DFT results

When orthorhombic TiWO₅ in Pmc2₁ is calculated with DFT-PBEsol, the calculated band gap is 0.83 eV.

We ran HSE06@PBE on orthorhombic ordered In₀.₅Ga₀.₅N in Pmc2₁ (uniaxial strain ∥ [001]: -1%) and found that its calculated band gap is 1.46 eV. Experimentally, In0.5Ga0.5N (alloy, wurtzite, P63mc) has a band gap of 1.75 eV (film, 295 K, optical absorption).

We ran DFT (LDA) on tetragonal MgY₂O₄ in I4/mmm (at 8 GPa) and found that its calculated band gap is 3.01 eV.

We ran HSE06@PBE on monoclinic H₂CdGeO₄ in Pm (-3% (001) biaxial strain) and found that its calculated band gap is 3.16 eV.

When rhombohedral ordered RuSi₀.₂₅Ge₀.₇₅ in R3 (fixed Co₄SiGe₃ cell) is calculated with DFT-HSE06 (remark: doubtful: the step to a band edge, which was taken from another method's bands, may not hold here), the calculated band gap is 0.52 eV.

When zinc-blende gallium(III) phosphide is calculated with HSEsol, the calculated band gap is 2.18 eV. Measurements on it find a band gap of 2.24 eV (p-type).

When Sr2PbSn3O9 in P4/mmm (at 4 GPa) is calculated with DFT-HSE06, the calculated band gap is 2.90 eV.

When wurtzite zinc(II) oxide (uniaxial strain ∥ [0001]: +1.2%) is calculated with HSEsol, the calculated band gap is 2.27 eV. In the lab, unstrained ZnO (P63mc) shows a band gap of 3.44 eV (0 K).

We ran rev-vdW-DF2 on orthorhombic MoAl in Cmmm and found that its calculated band gap is 0.00 eV.

When rhombohedral ordered Cd₀.₅Mg₀.₅S in R3m (+0.5% (0001) biaxial strain) is calculated with HSE06@PBE, the calculated band gap is 2.75 eV.

When orthorhombic GaAl₂P₃ in C222 is calculated with DFT (LDA), the calculated band gap is 1.53 eV.

When monoclinic ordered Ga₀.₅Al₀.₅ in C2/m (+2% (001) biaxial strain) is calculated with DFT-r2SCAN, the calculated band gap is 0.00 eV.

We ran DFT-HSE06 on tetragonal Sr₂ZrRuO₆ in P4/mmm (initial space group P4mm) and found that its calculated band gap is 0.00 eV.

We ran PBE+D3(BJ) on trigonal vanadium disulfide (VS₂) in P-3m1 (+3.6% equibiaxial strain in (0001), other strain components zero) and found that its calculated band gap is 0.00 eV.

When Mg4ZrGeO8 in C2/m is calculated with DFT-PBEsol, the calculated band gap is 2.73 eV.

When Al in Fm-3m (at 4.5 GPa) is calculated with PBE+D3, the calculated band gap is 0.00 eV. In the lab, Al (Fm-3m) at ambient pressure shows a band gap of 0 eV (a metal, no gap).

We ran HSE06@PBE on a two-dimensional structure of ordered Hf₀.₅Zr₀.₅O₂ (in-plane uniaxial ε = +2%, ⊥ shortest lattice translation, other dimensions kept constant) and found that its calculated band gap is 6.44 eV.

We ran DFT (LDA) on h-boron nitride and found that its calculated band gap is 3.36 eV. When BN (P63/mmc) is measured, the band gap is 6.0 eV (hexagonal (α-BN), approximate).

We ran DFT (LDA) on monoclinic VHfS₄ in P2/m and found that its calculated band gap is 0.00 eV.

When monoclinic Zn₃Sb₂S₂Cl₈ in C2/m is calculated with GLLB-SC, the calculated band gap is 4.44 eV.

When V2W3N5 in P-6m2 (+2.4% uniaxial strain along [0001]) is calculated with DFT-r2SCAN, the calculated band gap is 0.00 eV.

We ran DFT-PBE on Mo3ReS8 in P-6m2 (at 1.5 GPa) and found that its calculated band gap is 0.00 eV.

We ran HSE06@PBE on KBMo2O8 in P-3m1 (at 1.5 GPa) and found that its calculated band gap is 5.14 eV.

We ran PW91 on Bi2Se in P-3m1 and found that its calculated band gap is 0.00 eV.

When cubic perovskite BZO is calculated with GW (G0W0 from PBEsol), the calculated band gap is 4.77 eV. In experiments on BaZrO3 (Pm-3m), the band gap is 5.33 eV (cubic perovskite).

We ran SCAN on tetragonal CaBe₂Ge₂ in P4/nmm and found that its calculated band gap is 0.00 eV.

When WMoSi4 in C2/m (+2.25% biaxial strain in the (001) plane) is calculated with DFT-PBE, the calculated band gap is 0.00 eV.

When ilmenite-type zinc metastannate is calculated with HSE06@PBE, the calculated band gap is 3.24 eV. Measurements on it find an optical gap of 3.7 eV (at an unstated temperature, by optical absorption).

When rhombohedral Si₃C in R3m (at 10 GPa) is calculated with DFT-r2SCAN, the calculated band gap is 0.00 eV.

When tetragonal ordered CuIn₀.₅Ga₀.₅Te₂ in I-4 (uniaxial strain ∥ [001]: +1.5%) is calculated with vdW-DF2, the calculated band gap is 0.19 eV. When CuIn0.5Ga0.5Te2 (alloy, I-42d) is measured, the band gap is 1.27 eV (film, optical absorption).

When trigonal GaAl₅N₆ in P3m1 is calculated with DFT-HSE06, the calculated band gap is 4.83 eV.

We ran DFT-PBEsol on rhombohedral Mg₂CaHgTe₄ in R3m and found that its calculated band gap is 0.00 eV.